First-principles data

rock salt YAs by r2SCAN → magnetization M 0.00 μB/atom
monoclinic CoGe by r2SCAN → magnetization M 0.00 μB/atom
Heusler Ni2MnIn by r2SCAN → magnetization M 1.24 μB/atom; vs experiment: saturation moment per atom 1.028 μB (5 K, SQUID magnetometry)
Ra2Zr6N9 (P21/c) by r2SCAN → magnetization M 0.00 μB/atom
tetragonal BaN4 (I4_1/amd) by r2SCAN+rVV10 → magnetization M 0.00 μB/atom
orthorhombic BiAlO3 (Pcca) by r2SCAN → magnetization M 0.00 μB/atom
ScBO (R-3m) by r2SCAN → magnetization M 0.00 μB/atom
orthorhombic LaOsIrB2 (Fdd2) by r2SCAN → magnetization M 0.00 μB/atom
tetragonal SrCu16Be7Si8Te32 (P-42m) by HSEsol → magnetization M 0.00 μB/atom
trigonal Zr3Ti3W4Se17S3 (P3) by r2SCAN+rVV10 → magnetization M 0.00 μB/atom
trigonal RbNaTl6Sr12O16 (P3m1) by r2SCAN+rVV10 → magnetization M 0.00 μB/atom
hexagonal MnFeGe (P-62m) by r2SCAN → magnetization M 1.74 μB/atom
FeCo47Si23B (P1) by r2SCAN → magnetization M 0.55 μB/atom
trigonal SrCuRhS3 (P-31m) by r2SCAN → magnetization M 0.00 μB/atom
orthorhombic FeAuSe2 (Pna2_1) by r2SCAN → magnetization M 0.00 μB/atom
rhombohedral Yb4ZrN4 (R-3m) by r2SCAN (remark: the magnetic order is undecided) → magnetization M 0.00 μB/atom
hexagonal SnNbS2 (P6_3/mmc) by r2SCAN → magnetization M 0.00 μB/atom
orthorhombic Ni2SnGe (Pmmn) by r2SCAN → magnetization M 0.00 μB/atom
tetragonal CsPd2P4 (I4/mmm) by r2SCAN → magnetization M 0.00 μB/atom
orthorhombic Sr2GeAs2 (Pmc2_1) by r2SCANh → magnetization M 0.00 μB/atom
trigonal BaAc2GeSe2 (P-3m1) by r2SCAN+rVV10 → magnetization M 0.00 μB/atom
tetragonal SrAl3Si (P4/nmm) by r2SCAN → magnetization M 0.00 μB/atom
hexagonal Zr4SiB2N2 (P-6m2) by r2SCAN → magnetization M 0.00 μB/atom
monoclinic Li6TlSn8Br24 (C2) by HSEsol → magnetization M 0.00 μB/atom
tetragonal Cu16ZnGa6TiB8S32 (P-4) by r2SCANh → magnetization M 0.00 μB/atom
orthorhombic Nb5VGe5 (I222) by r2SCAN (remark: the magnetic order is undecided) → magnetization M 0.00 μB/atom
orthorhombic AgBi (Pmma) by optB86b-vdW → magnetization M 0.00 μB/atom
orthorhombic InGa2Sb2As (Cmc2_1) by r2SCAN+rVV10 → magnetization M 0.00 μB/atom
Pr2Pd2O7 (Fd-3m) by r2SCAN (remark: 4f moments left out) → magnetization M 0.00 μB/atom
tetragonal Ba2LaAlO5 (I4/mcm) by HSE06 → magnetization M 0.00 μB/atom
cubic Ni4CuGa3 (Im-3m) by r2SCAN → magnetization M 0.00 μB/atom
cubic Ni2Cd3Ge (Fd-3m) by r2SCAN+rVV10 → magnetization M 0.00 μB/atom